Relaxed structures from a DFT study of Nb on W's site in WO3 (P21/c)

They can include metastable forms and reference structures, such as a clean host or a free molecule. Learned potentials proposed many of the starting structures, and made any amorphous part.

A periodic cell (1 Nb, 48 O and 15 W atoms, charge +3, net moment 2 μB), relaxed in DD-RSH-CAM with forces of up to 0.30 eV/Å left:
64
Lattice="0 -10.3897 0 10.5708 0 0.0118 5.0934 -5.1948 7.7434" pbc="T T T"
O 3.786 -6.815 0.049
O 6.693 -3.471 0.033
O 4.011 -1.448 0.042
O 0.885 -8.842 0.129
O 9.467 -6.745 0.066
O 9.223 -1.464 0.06
O 10.483 -9.44 0.44
O 5.091 -5.039 1.55
O 2.327 -10.56 1.702
W 6.439 -9.047 1.672
O 7.785 -5.311 1.672
W 6.574 -4.059 1.707
W 1.143 -3.825 1.679
O 7.953 -10.436 1.819
O 5.116 -10.26 1.834
O 5.461 -7.574 1.934
O 2.466 -5.36 1.883
O 10.402 -5.071 1.864
O 10.655 -2.324 1.921
O 8.043 -7.893 2.011
O 2.698 -2.76 2.03
W 3.93 -11.81 2.192
W 8.994 -11.826 2.226
W 9.291 -6.651 2.225
W 3.892 -6.36 2.183
O 5.338 -2.499 2.167
O 10.706 -7.801 2.314
Nb 1.611 -9.101 2.45
O 3.008 -8.014 2.429
O 7.914 -2.779 2.374
O 6.413 -4.319 3.697
O 6.532 -9.219 3.801
O 11.76 -3.985 3.833
O 3.76 -11.478 3.878
O 9.336 -11.437 3.865
O 9.068 -6.305 3.898
O 4.071 -6.161 3.872
O 11.788 -9.642 4.137
W 6.437 -3.819 5.351
O 7.681 -12.968 5.488
W 6.587 -9.128 5.521
O 5.042 -13.139 5.558
O 12.985 -7.741 5.612
W 11.87 -3.915 5.554
O 10.324 -13.094 5.745
O 13.011 -12.932 5.73
O 5.023 -7.919 5.709
O 10.315 -7.897 5.675
O 7.697 -7.719 5.707
O 7.83 -10.397 5.838
O 13.115 -5.208 5.836
O 5.212 -10.49 5.863
W 11.712 -8.932 5.874
O 10.448 -5.274 5.895
O 5.247 -5.274 6.007
W 9.221 -11.727 6.12
W 14.382 -11.58 6.12
W 14.538 -6.509 6.084
W 9.03 -6.337 6.092
O 7.746 -5.076 6.076
O 13.12 -10.343 6.22
O 10.464 -10.466 6.265
O 11.699 -14.208 7.701
O 6.391 -9.001 7.715

A periodic cell (48 O and 16 W atoms), relaxed in HSE06 with forces of up to 0.17 eV/Å left:
64
Lattice="0 -10.3897 0 10.5708 0 0.0118 5.0934 -5.1948 7.7434" pbc="T T T"
O 3.903 -6.746 0.043
O 3.979 -1.552 0.047
O 9.186 -1.552 0.048
O 9.268 -6.745 0.054
O 2.468 -10.513 1.719
O 5.058 -10.198 1.723
O 10.349 -10.202 1.694
W 1.255 -9.18 1.658
W 6.421 -9.025 1.678
O 7.757 -5.321 1.73
O 5.064 -5.004 1.689
O 10.347 -5.006 1.728
W 6.542 -3.986 1.663
W 1.137 -3.83 1.671
O 7.724 -10.491 1.823
O 2.445 -5.29 1.812
O 8.034 -7.935 2.143
O 5.416 -7.551 2.051
O 2.749 -2.737 2.139
O 10.704 -2.356 2.052
W 3.937 -11.78 2.208
W 9.062 -11.664 2.201
O 2.743 -7.935 2.196
O 10.726 -7.594 2.168
W 9.223 -6.586 2.214
W 3.778 -6.468 2.197
O 8.031 -2.742 2.197
O 5.443 -2.397 2.162
O 11.74 -9.384 3.845
O 6.456 -9.305 3.822
O 6.456 -4.188 3.844
O 11.743 -4.111 3.828
O 3.866 -11.402 3.909
O 9.216 -11.408 3.917
O 3.928 -6.215 3.913
O 9.154 -6.211 3.915
W 6.565 -9.085 5.547
W 11.718 -8.978 5.539
W 6.432 -3.779 5.537
O 4.924 -13.159 5.605
O 7.619 -12.827 5.557
O 12.906 -12.821 5.606
O 10.21 -7.963 5.607
O 7.621 -7.628 5.601
O 12.905 -7.632 5.561
W 11.85 -3.89 5.553
O 10.231 -13.185 5.679
O 4.947 -7.99 5.676
O 7.903 -10.276 5.925
O 13.19 -5.078 5.931
O 5.289 -10.546 6.005
O 13.168 -10.244 6.032
O 10.575 -5.35 6.011
O 7.884 -5.049 6.026
W 9.214 -11.71 6.072
W 14.389 -11.58 6.09
O 10.576 -10.544 6.073
W 14.502 -6.514 6.078
W 9.101 -6.383 6.084
O 5.291 -5.348 6.073
O 6.421 -13.975 7.704
O 11.707 -14.034 7.698
O 6.422 -8.839 7.692
O 11.704 -8.78 7.714
